First-principles data

Compound; Space group; Case; Method; Remark; Result; lab value
PdSi(001) slab; P4/nmm; 20.1 Å thin film; r2SCAN; doubtful; mean density of states in a window of roughly ±0.2 eV centred on EF 0.253 states/eV per atom; -
β-Ga2O3; C2/m; (100) surface, 12.1 Å film; r2SCAN; -; EA 4.80 eV; electron affinity 4 eV (single crystal, (100) face, photoemission spectroscopy)